First-principles data

Formula	Space group	System	Functional	Remark	Result	experimental value
hcp Ag	P63/mmc	-	optB86b-vdW	-	volume 17.2 Å³/atom	volume = 17.81 Å³/atom (diffraction)
HfPtSi	F-43m	+2% uniaxial strain along [001]	PBEsol	-	calculated band gap 1.18 eV	-
TiNbO4	Pmma	-0.75% uniaxial strain along [010]	r2SCAN	-	energy relative to the unstrained cell 0.129 meV/atom; uniaxial stress, positive in tension -0.408 GPa	-
LaB2	P6/mmm	under biaxial strain of +3% in the (11-20) plane	r2SCAN	-	volume 14.1 Å³/atom	-
CaSc2Si2O8	P-3c1	-2.4% equibiaxial strain in (0001), other strain components zero	HSE06	-	calculated band gap 6.46 eV	-
HfZrSi2O8	Pmm2	on the lattice of HfZrTi2O8	PBE+D3(BJ)	-	mean electron effective mass 0.30 m_e	-
Ca2ZnN2	I4/mmm	-	PBE	-	volume 16.3 Å³/atom	volume = 16.26 Å³/atom (diffraction)
α-boron suboxide	-	uniaxial strain ∥ [0001]: -3%	r2SCAN	-	mean electron effective mass 0.33 m_e	-
L12 Fe3Ga	Pm-3m	under biaxial strain of +0.75% in the (001) plane	PBEsol	-	net magnetic moment 1.72 μB/atom	-
indium vanadate	P-421m	-	PBE0	-	calculated smallest direct gap 3.225 eV	-
Mo5Ge3	I4/mcm	under biaxial strain of -0.8% in the (001) plane	PBE	-	density of states within about 0.4 eV of the Fermi level 0.687 states/eV per atom; energy relative to the unstrained cell 2.584 meV/atom; mean in-plane stress, positive in tension -3.554 GPa	-
Cd2ZnSeTe2	Imm2	under biaxial strain of +2% in the (100) plane	LDA	doubtful: the gap is so narrow that the bands may be inverted	mean electron effective mass 0.04 m_e	-